DFT results

AFQMC on cohesion (with the RPA's size correction) run on AlGaP₂ in P4̄m2 finished: AFQMC cohesive energy = 4.03 eV per atom, fraction of the cohesive energy due to electron correlation = 41 %
r²SCAN run on BCo₆Pd₂ in P4/mmm finished: mass density = 8.96 g/cc, ΔE vs. competing phases = 211 meV atom⁻¹, E_coh per atom = 4.64 eV per atom, total density of states (TDOS) at EF = 0.68 per eV per atom
HSE06 fit to orders run on Ba2La4Al3Ti2WO18 in P-3, transition: Néel finished: θCW (HSE06, fit to magnetic configurations) = -661 K
r²SCAN+rVV10 run on Y3O4 in C2/m finished: ΔHf = -3.7 eV per atom
r²SCAN run on Fe₅Mn₅Si₆ in Amm2 finished: volume per atom = 12 A^3/atom
r²SCAN+U+rVV10 run on CoF₆Ru in P1̄ finished: theoretical electronic band gap = 0.7 eV
r²SCAN run on BaY2Mg2C3 in P21/m (remark: the magnetic order is undecided) finished: largest local moment = 0.03 Bohr magnetons, volume magnetization μ0M = 0.01 T, magnitude of the spin polarisation of the Fermi-level density of states = 9 %
r²SCAN run on Sc3Co4Pd2In3 in I4/mmm finished: ΔHf = -0.5 eV per atom
diffusion Monte Carlo on cohesion (with LDA's fixed nodes) run on tellurium(IV) fluoride in P2₁2₁2₁ finished: cohesive energy E_coh from diffusion quantum Monte Carlo = 3.21 eV per atom
r²SCAN+U run on MgNi2Mn3O8 in P2/m finished: ΔHf = -1.9 eV per atom
r²SCAN run on C₂Cr₅Se in R3̄m finished: largest local moment = 3.67 Bohr magnetons, volume magnetization μ0M = 0.00 T, magnitude of the spin polarisation of the Fermi-level density of states = 0.00 %
r²SCAN+rVV10 run on Mn₃MoNbP₅ in R3m finished: ΔHf = -0.7 eV per atom
r²SCAN run on Ir2FeGa in Fm-3m, (111) surface finished: E_vac − EF = 4.8 eV
r²SCAN run on Ba₃LiO₆Ru in R3̄c finished: modulus of rigidity (G) = 39 GPa, E = 102 GPa
r²SCAN+U+rVV10 run on La2NiHfO6 in P21/c finished: volume per atom = 13 A^3/atom
PBEsol+DMFT at 600 K run on Hf₂MnMoN₂ in Pmma, double counting: following, bands: pbesol, kelvin: 600 finished: relative DMFT spectral weight of the magnetic ions at the poorer gap edge (taken as 0 for no gap or a gap set by a wide band) = 0.00 %
r²SCAN run on ZrN in P63/mmc finished: volume per atom = 12 A^3/atom; vs experiment: ZrN (Fm-3m): volume 11.99 Å³/atom (diffraction)
r²SCAN run on LiNaNb₂O₄ in P3̄m1 finished: theoretical smallest direct band-gap energy Eg,dir = 1.84 eV
r²SCAN+rVV10 run on O₆RhSbTe in P2₁ finished: total magnetic moment per atom = 0.0 μB per atom
r²SCAN+U run on GaO₅Sc₂Ti in P6₃/mmc finished: volume per atom = 12 A^3/atom
r²SCAN+rVV10 run on O₅SeZr₃ in R3̄m finished: modulus of rigidity (G) = 50 GPa, E = 128 GPa
r²SCAN+rVV10 run on AlCu₂FeTe₄ in P4̄m2, (001) slab (remark: may be polar) finished: γ_surf = 0.9 J/m2
r²SCAN run on BeF₃₀Mg₄Si₅ in P1 finished: ΔHf = -3.5 eV per atom
r²SCAN run on TiW2Al in Fm-3m finished: total magnetic moment per atom = 0.1 μB per atom